compound	symmetry	case	expt.	functional	V/N [Å3/atom]
cubic Ti6Al2O	Fm-3m	-	-	MS-PBEl	15.2
Cu2In	Cmcm	at 4 GPa	-	HSE	14.7
orthorhombic NbVAu8	Cmmm	-	-	HSE	17.3
triclinic RbHgBiBr3Cl3	P1	-	-	r²SCAN	36.9
monoclinic NaHTe	P21/m	-	-	PET-OMat-S (machine-learned potential)	24.6
rhombohedral Zr3N	R-3c	-	-	r²SCAN	18.3
rhombohedral NaH (sodium hydride)	R3m	-	NaH (Fm-3m): volume = 14.53 Å³/atom (diffraction)	GGA-PBEsol	13.9
CsPb2F5	I4/mmm	-	-	r2SCAN+rVV10+SOC	18.5
ZrPd2In	Fm-3m	-	-	r²SCAN	17.9
GaTaSe4	P2/c	-	-	vdW-DF3-opt1	24.0
tetragonal CaAuPdGe2	I-4m2	-	-	PET-OMat-S (machine-learned potential)	20.2
monoclinic MgMn3SeTe3	C2	-	-	PET-OMat-S (machine-learned potential)	31.1